Computed values

We ran DFT-PBEsol on the neutral indium vacancy in InGaAsSb in R3m (28-site supercell, all Δμ = 0 relative to the elemental phases) (remark: doubtful: it includes the strain energy of another functional's geometry) and found that its defect formation enthalpy ΔH$_{f}$ is 3.29 eV.
We ran PBE+D3(BJ) on a phosphorus-on-sulfur substitution (site 1 of 5) in Sn$_{3}$S$_{5}$Se in P3m1 (sublattice concentration 1/20) and found that its total magnetization of the cell is 1 μB and its largest on-site spin moment is 0.220 μB.
When Ni$_{3}$Fe$_{2}$Mn (0 0 1) in P2/m (18.2-Å-thick slab) is calculated with DFT-PBEsol, the mean nearest-neighbour (NN) spacing is 2.439 Å, the z$_{max}$ − z$_{min}$ of the slab's atomic positions is 16.37 Å and the smallest interatomic separation is 2.419 Å.
When a cadmium-on-aluminum substitution (next to 4 Ag and 8 Al) in Al$_{3}$Ag in P4/mmm (-1% biaxial strain in the (001) plane, 1/24 doping) is calculated with DFT-PBE, the unit-cell edge length a is 2.860 Å, the cell parameter along the c axis is 8.136 Å, the mean dopant–neighbour distance over the 12 closest atoms is 2.912 Å and the ΔV/V (per-atom volumes) is 0.850 %.
We ran DFT-PBEsol on the neutral titanium vacancy in Nb$_{2}$TaTiC$_{2}$ in P3m1 (24-site supercell, all Δμ = 0 relative to the elemental phases) and found that its defect formation enthalpy ΔH$_{f}$ is 5.03 eV.
When ZnMg$_{3}$Si$_{4}$N$_{8}$ in P1 is calculated with PET-OMat-S (machine-learned potential), the polycrystalline transverse sound velocity is 5.579 km/s and the Debye temperature from elastic constants is 833.6 K.
Experiment gives FePS3 (C2/m) a = 5.947, b = 10.3, c = 6.722 Å (monoclinic C2/m layered, diffraction, on the paper's own axes) and a density of 3.1 g/cm³ (X-ray density, X-ray diffraction). We ran rev-vdW-DF2 on FePS$_{3}$ in C2/m and found that its unit-cell edge length a is 5.831 Å, its b is 10.15 Å, its cell parameter along the c axis is 6.566 Å, its mass density is 3.271 g cm⁻³, its mean nearest-neighbour (NN) spacing is 2.130 Å and its lattice angle β of the conventional cell is 107.1 °.
We ran SevenNet-0 (machine-learned potential) on W substituting for Nb (site 3 of 3) in TaNbCN in Pm (1 in 6) and found that its substitution energy E$_{sub}$ is 2.01 eV.
We ran DFT-PBEsol on Sr$_{2}$CN$_{2}$Cl$_{2}$ in C2/m and found that its E$_{form}$ is -1.65 eV per atom.
Experiment gives GaTe0.5Se0.5 (alloy, monoclinic, C2/m) a band gap of 1.8 eV (nanostructure, photoluminescence). We ran PBE0@PBE on a 2D sheet of ordered GaTe$_{0.5}$Se$_{0.5}$ in R3m (1 monolayer) and found that its computed direct band gap is 2.649 eV.
When zinc-blende SiC (1 1 0) (7.8 Å slab, dangling bonds saturated with H) is calculated with DFT (LDA), the EA is 3.27 eV.
When the neutral nitrogen vacancy (next to 3 Ti and 3 Zr) in Ti$_{2}$ZrN$_{3}$ in P-3m1 (24-site supercell) is calculated with DFT (LDA), the density of states within about 0.4 eV of the Fermi energy is 0.405 states/eV per atom.
Measurements on Cu (Fm-3m) find a mean surface energy of 1.725 J/m². We ran PBEsol+D3 on Cu (1 1 1) in Fm-3m (12.6-Å-thick slab) (remark: doubtful: it includes the strain energy of another functional's geometry) and found that its surface energy γ is 2.51 J m-2.
We ran DFT-r2SCAN on a (110)-oriented slab of SnZrS$_{4}$ (parent-cubic {100} orientation, with a thickness of about 8 Å) and found that its ionization potential is 6.41 eV.
We ran DFT-r2SCAN on the (10-10) surface of MgZnSe2 in R-3m (4.4 Å film) and found that its mean nearest-neighbour (NN) spacing is 2.450 Å, its z$_{max}$ − z$_{min}$ of the slab's atomic positions is 3.840 Å and its smallest interatomic separation is 2.340 Å.
When NbHfN$_{2}$ (0 1 0) in C2/m (4.6-Å-thick slab) is calculated with DFT-PBE, the surface energy γ is 2.35 J m-2.
We ran DFT-r2SCAN on RuWO$_{4}$ (1 0 0) in Cmmm (10.2-Å-thick slab) and found that its vacuum work function is 5.71 eV.
When the neutral gallium vacancy in GaIn$_{3}$Se$_{3}$S in P3m1 (32-site supercell) is calculated with PBE+D3(BJ), the largest on-site spin moment is 0.076 μB.
When the neutral yttrium vacancy in BiY$_{2}$O$_{2}$ in I4/mmm (25-site supercell) is calculated with DFT-PBE, the density of states within about 0.4 eV of the Fermi energy is 0.257 states/eV per atom.
We ran AM05 on PtPdSi$_{2}$ in P2$_{1}$/m and found that its density of states within about 0.4 eV of the Fermi energy is 0.245 states/eV per atom.
When ordered MgS$_{0.5}$Se$_{0.5}$ (11-20) in R-3m (9.4-Å-thick slab) is calculated with RPBE, the ionization potential is 4.69 eV.
We ran DFT-r2SCAN on Bi substituting for Si (site 3 of 5) in SiSn in Cm (1 in 15) and found that its density of states within about 0.4 eV of the Fermi energy is 0.174 states/eV per atom.
As measured, AlF3 (R-3c) has a volume of 10.92 Å³/atom (diffraction). We ran DFT-PBE on α-AlF$_{3}$ in R-3c and found that its atomic volume is 11.6 Å³/atom.
When neutral antisite indium on the zinc sublattice in AlInZnS$_{4}$ in R3m (28-site supercell) is calculated with DFT-PBE, the avg. 1NN radial relaxation around the defect (+ outward, − inward) is 0.101 Å and the largest displacement magnitude among host-lattice atoms is 0.214 Å.